Simulation summary

| compound | symmetry | method | remark | result | expt. |
|---|---|---|---|---|---|
| monoclinic KFeF4 | Pm, No. 6 | GGA-PBE | - | net moment 0.28 μB per atom | - |
| tetragonal La2ZnO2Cl4 | P-4m2, No. 115 | r2SCAN+rVV10, fully quasi-harmonic | - | mean linear thermal expansion at 300 K in the full quasi-harmonic approximation by r2SCAN 15.2 10⁻⁶/K | - |
| monoclinic Y2Mg7S10 | C2/m, No. 12 | GGA-PBE | - | energy above competing phases 16 meV/atom | - |
| rhombohedral PbBi2Se4 | R-3m, No. 166 | r²SCAN | - | density 7.44 g/cm³; cohesive energy 3.00 eV/atom | - |
| Ag3Mn2O5 | P-1 | r2SCAN+U | - | energy of formation -1.09 eV per atom | - |
| cubic Rb2SiF6 | Fm-3m, No. 225 | r2SCAN+rVV10 | - | net moment 0.00 μB per atom | - |
| cubic Mn2MoO4 | Fd-3m, No. 227 | r²SCAN | - | energy of formation -1.83 eV per atom | - |
| GdPdBi | F-43m | r2SCAN+rVV10 | - | largest atomic moment 7.07 μB; magnetisation 0.00 T; lead of parallel spins over the best other order -9 meV per magnetic atom | - |
| cubic NpIn3 | Pm-3m, No. 221 | r²SCAN | - | largest atomic moment 3.84 μB; magnetisation 0.00 T; size of the spin polarisation at Fermi level 0.0 % | ordered moment = 1.5 μB (for Np, 4 K, Mössbauer spectroscopy) |
| rhombohedral Tl2BiSbTe4 | R-3m, No. 166 | rev-vdW-DF2 | - | density 7.51 g/cm³; energy above competing phases 3 meV/atom | - |
| orthorhombic V3CAs | Pnma, No. 62 | DFT-LDA | - | calculated band gap 0.00 eV | - |
| tetragonal Fe3Be8Al | I-42d, No. 122 | r²SCAN | - | density 4.17 g/cm³; energy above competing phases 13 meV/atom; cohesive energy 4.20 eV/atom; states at Fermi level 0.30 per eV per atom | - |
| Ho(OH)3 | R3 | HSE | 4f levels left out | calculated band gap 5.81 eV | - |
| tetragonal LaCrN2 | P4/nmm, No. 129 | r²SCAN | - | density 6.69 g/cm³; cohesive energy 5.38 eV/atom; states at Fermi level 0.495 per eV per atom | - |
| hexagonal TiMnNi2Ga2 | P6_3/mmc, No. 194 | r²SCAN | - | volume 13.2 Å³ per atom | - |
| tetragonal ScGeTe | P4/nmm, No. 129 | GGA-PBE | - | density 6.07 g/cm³; cohesive energy 4.22 eV/atom; states at Fermi level 0.52 per eV per atom | - |
| triclinic LiTl2Br6 | P-1, No. 2 | r²SCAN | - | energy of formation -0.85 eV per atom | - |
| monoclinic Y4MgS7 | Cm, No. 8 | r²SCAN | - | density 3.39 g/cm³; cohesive energy 5.48 eV/atom | - |
| hexagonal CsScI3 | P6_3/mmc, No. 194 | HSE | - | calculated band gap 1.17 eV | - |
| tetragonal LiTiNiAl | I-4m2, No. 119 | GGA-PBE | - | density 4.42 g/cm³; cohesive energy 4.17 eV/atom | - |
| Ni2In-type CaH2 | P63/mmc | r2SCAN+rVV10 | - | density 2.12 g/cm³; energy above competing phases 57 meV/atom; cohesive energy 2.93 eV/atom | CaH2 (Pnma): cohesive energy = 2.75 eV per atom; CaH2 (distorted PbCl2 type, Pnma): density = 1.9 g/cm³ |
| tetragonal Li2WSe4 | I-42m, No. 121 | HSE | - | calculated band gap 2.06 eV | - |
| tetragonal Rb2Sr(O2)2He | I-42d, No. 122 | r²SCAN | - | calculated band gap 3.77 eV | - |
| trigonal Co | P-3m1, No. 164 | GGA-PBE | - | net moment 1.63 μB per atom | Co (hexagonal, P63/mmc): saturation moment per atom = 1.715 μB (near 0 K) |